Calculated properties

Q: What does PBEsol give for Cu2ZnPbO4 [#164]?
A: The volume is 14.0 Å³/atom.

In the lab, Nb2O5 (C2/c) shows a volume of 11.91 Å³/atom (diffraction).
Task: estimate the LDA result for diniobium pentoxide [#59].
Answer: volume 13.6 Å³/atom

Task: estimate the PBEsol result for Sn3SSe2 [#164].
Answer: density of states within about 0.2 eV of the Fermi level 0.430 states/eV per atom

Q: What does B3LYP give for Ga3As2Sb [#119] (with the lattice vectors of Al3As2Sb)?
A: The computed smallest direct gap is 1.020 eV.

Task: estimate the PBEsol result for WTaGe2Si2 [P4/mmm].
Answer: computed band gap 0.00 eV

Task: estimate the r2SCAN result for LiMg2Pt [#225] (+1% equibiaxial strain in (001)).
Answer: density of states within about 0.2 eV of the Fermi level 0.353 states/eV per atom, mean Fermi velocity 8.552 10⁵ m/s, energy relative to the unstrained cell 0.716 meV/atom and mean in-plane stress, positive in tension 0.797 GPa

Q: What does MACE-MPA-0+D3(BJ) (machine-learned potential) give for TiSnS4 [P-3m1] (+2.4% biaxial strain in the (0001) plane)?
A: The volume is 21.0 Å³/atom.

Q: What does PBE give for CsCl-type caesium auride (ε_[110] = -2%, uniaxial)?
A: The static permittivity is 10.2.